| formula | symmetry | system | functional | remark | ω$_{max}$(Γ) [cm-1] | observed |
|---|---|---|---|---|---|---|
| rhombohedral InAl$_{2}$B$_{2}$As$_{5}$ | R3m | shear strain of +3.38% between the [11-20] and [0001] directions | PET-OMat-S (machine-learned potential) | without LO-TO splitting | 613 | - |
| hexagonal SrGa$_{2}$P$_{2}$ | P6$_{3}$/mmc | - | r2SCAN | without LO-TO splitting | 320 | - |
| hexagonal YMgGa | P6$_{3}$mc | under an applied pressure of 4 GPa | PBEsol | without LO-TO splitting | 320 | - |
| tetragonal NaLi$_{2}$AgI$_{4}$ | I-42m | - | PBEsol | without LO-TO splitting | 287 | - |
| Ca4ZnO5 | I4 | +1.8% shear strain between [001] and [110] | rigid-ion Morse (force field) | without LO-TO splitting | 564 | - |
| monoclinic MgGaTlSe$_{2}$Te$_{2}$ | C2 | shear strain of +3% between the [001] and [010] directions | r2SCAN | without LO-TO splitting | 259 | - |
| orthorhombic AgRhPbS$_{4}$ | Imma | - | r2SCAN | without LO-TO splitting | 353 | - |
| Hf2ZrGa3 | Cmmm | +2.25% biaxial strain in the (001) plane, other dimensions held | HSE06 | without LO-TO splitting | 205 | - |
| tetragonal Rh$_{2}$ZnIn | P4/mmm | (110) biaxial strain, ε$_{∥}$ = +2%, ε$_{⊥}$ = 0 | HSE06 | without LO-TO splitting | 196 | - |
| orthorhombic ordered In$_{0.8}$Al$_{0.2}$P | Imm2 | - | r2SCAN | without LO-TO splitting | 417 | - |
| orthorhombic ordered Al$_{0.5}$Ga$_{0.5}$Sb$_{0.25}$As$_{0.75}$ | Pmm2 | +0.75% (001) biaxial strain | r2SCAN | without LO-TO splitting | 372 | - |
| rhombohedral ordered Hg$_{0.8}$Zn$_{0.2}$Se | R3m | - | PET-OMat-S (machine-learned potential) | without LO-TO splitting | 200 | - |
| Ga4C3 | R-3m | - | r2SCAN | without LO-TO splitting | 684 | - |
| tetragonal cobalt distannide | I4/mcm | - | PBEsol | without LO-TO splitting | 230 | - |
| tetragonal Cs$_{4}$RbCuO$_{2}$Te | P4/mmm | - | r2SCAN | without LO-TO splitting | 609 | - |
| Sc3GaN4 | I4/mmm | at 2.5 GPa | r2SCAN | without LO-TO splitting | 582 | - |
| trigonal TiPb$_{2}$S$_{3}$Se$_{3}$ | P3m1 | - | r²SCAN+D3(BJ) | without LO-TO splitting | 293 | - |
| orthorhombic Y$_{3}$Au$_{3}$Ag$_{3}$Al$_{2}$Ga | Imm2 | uniaxial strain ∥ [001]: +3.6%, transverse dimensions constant | PBEsol | without LO-TO splitting | 202 | - |
| TaVSiC3 | P3m1 | - | r2SCAN | without LO-TO splitting | 764 | - |
| Ta4Al2CN | P-3m1 | - | PBEsol | without LO-TO splitting | 698 | - |
| TiVW2N4 | Amm2 | - | PBEsol | without LO-TO splitting | 691 | - |
| trigonal Zr$_{4}$Si$_{2}$CN | P-3m1 | -0.75% (0001) biaxial strain | MACE-MPA-0 (machine-learned potential) | without LO-TO splitting | 463 | - |
| monoclinic Nb$_{3}$W$_{2}$Mo | P2/m | - | PET-OMat-S (machine-learned potential) | without LO-TO splitting | 232 | - |
| SnSi7 | Amm2 | +0.75% uniaxial strain along [001] | PBEsol | without LO-TO splitting | 483 | - |
| tetragonal ordered MgSi$_{0.5}$Ge$_{0.5}$Bi$_{2}$ | I-4 | - | PBEsol | without LO-TO splitting | 295 | - |
| tetragonal cadmium gallate | P-42m | - | PET-OMAD-S (machine-learned potential) | without LO-TO splitting | 662 | - |
| TeO2 | Pmc21 | - | PET-OMat-S+D3(BJ) (machine-learned potential) | without LO-TO splitting | 752 | TeO2 (P43212): highest zone-centre phonon 786 cm⁻¹ (single crystal, 85 K, Raman scattering) |
| monoclinic Y$_{2}$AgF$_{8}$ | C2/m | using the La$_{2}$AgF$_{8}$ cell parameters | r2SCAN | without LO-TO splitting | 408 | - |
| Sn3Pb5O12 | P1 | +0.5% biaxial strain in the (001) plane | PBEsol | without LO-TO splitting | 599 | - |
| pyrite palladium diselenide | - | - | r2SCAN | without LO-TO splitting | 224 | PdSe2 (orthorhombic puckered pentagonal layered, Pbca): highest zone-centre phonon 271.5 cm⁻¹ (300 K, Raman) |
| Nb2GaSb3 | P-4m2 | - | HISS | without LO-TO splitting | 264 | - |
| cubic lead hexafluorozirconate | Fm-3m | - | LDA | without LO-TO splitting | 631 | - |